formula	space group	case	theory	remark	result	experimental value
monoclinic calcium metavanadate	#15	-	PET-OMAD-S+D3(BJ) (machine-learned potential)	without LO-TO splitting	highest zone-center phonon 970 cm⁻¹	CaV2O6 (C2/m): highest zone-centre phonon 958 cm⁻¹ (powder, Raman spectroscopy)
BaRh2In	R-3m	(10-10) surface, 5.3 Å film	LDA	-	surface energy 1.0 J/m²	-
InAl3N2As2	P3m1	(11-20) surface, 7.3 Å film	HSE06	doubtful: it includes the strain energy of another functional's geometry	surface energy 0.4 J/m²	-
LaAgF4	P4/mmm	(101) surface, 6.6 Å film	PBEsol	-	electron affinity 3.3 eV	-
tetragonal TbNi2B2C	#139	(100) face, 3.5 Å film	HSE06	doubtful: it includes the strain energy of another functional's geometry	surface energy 2.2 J/m²	-
KCuS	Pnma	I substituting for S, 1 in 8	r2SCAN	-	net spin moment of the cell 1 μB; largest spin moment on one atom 0.087 μB	-
trigonal Ba2NiPtO6 (barium nickel platinum oxide)	#156	-	r2SCAN	doubtful	volume 14 Å³ per atom	-
Ti2AlO	P63/mmc	neutral O vacancy, 32-atom cell	PBEsol	-	density of states within about 0.4 eV of the Fermi level 0.596 states/eV per atom	-
tetragonal RuAl3 intermetallic	#136	Si(Al) (9-fold site), 1 in 24	PBEsol	-	theoretical gap between filled and empty levels 0.000 eV	-
monoclinic Hf3ZrC3N	#8	S(N) (next to 3 Hf and 3 Zr), 1 in 6	SevenNet-0 (machine-learned potential)	-	substitution energy 1.2 eV	-
tetragonal ScZrTe (scandium zirconium telluride)	#129	(001) face, 7.9 Å film	HSE06	-	theoretical band gap 0.0 eV	-
monoclinic W3S4Te2	#8	2D sheet, 1 layer	r2SCAN+D3(BJ)	-	formation energy -0.6 eV per atom	-
monoclinic Y6BiSe5 (yttrium bismuth selenide)	#12	N(i)⁰, 36-atom cell	PBEsol	-	density of states within about 0.4 eV of the Fermi level 0.407 states/eV per atom	-
tetragonal Pd12AgSn3 intermetallic	#123	Ag(Sn)⁰ (site 1 of 2), 32-atom cell	PBEsol	-	density of states within about 0.4 eV of the Fermi level 0.822 states/eV per atom	-
monoclinic Ta3Si5Ge	#5	-	PBEsol	-	longitudinal speed of sound in a polycrystal 6.327 km/s; transverse speed of sound in a polycrystal 3.875 km/s; elastic Debye temperature 521.7 K	-
tetragonal CoNiCuAl3 intermetallic	#99	(110) face, 6.1 Å film	PBEsol	-	work function 4.8 eV	-
tetragonal La3Fe2N3P2	#139	-	PET-OMat-S (machine-learned potential)	-	elastic constant C44 81.14 GPa; Poisson's ratio (Hill average) 0.261; longitudinal speed of sound in a polycrystal 6.151 km/s; transverse speed of sound in a polycrystal 3.500 km/s; elastic Debye temperature 465.6 K	-
hexagonal CaAg6Ga4 intermetallic	#187	Sn(Ga) (9-fold site), 1 in 12	HSE06	-	substitution energy 0.4 eV	-
MgMn2SnO6	R3	S substituting for O (site 1 of 2), 1 in 24	HSE06	doubtful: the cells may be in different spin or electronic states, so their differences needn't come from the stated change	theoretical widest gap near the Fermi level 1.815 eV; theoretical gap between filled and empty levels 1.815 eV	-
TiSnS3Se	-	Sn(Ti)⁰ (next to 4 S and 2 Se) in a sheet, 36-atom cell, from the pure elements	HSE06	-	formation energy 3.2 eV	-
orthorhombic Ru2AgCu3 intermetallic	#38	(110) face, 4.4 Å film	LDA	-	density of states within about 0.2 eV of the Fermi level 0.752 states/eV per atom	-
germanium(II) oxide	-	2D sheet	r2SCAN+SOC	-	electron affinity 2.9 eV	-
monoclinic MgZr2 intermetallic	#12	(10-11) face, 13.7 Å film	r2SCAN	-	work function 3.8 eV	-
Ta13Nb3	Amm2	neutral Ta vacancy (site 3 of 7), 32-atom cell	MS0	doubtful	density of states within about 0.4 eV of the Fermi level 1.200 states/eV per atom	-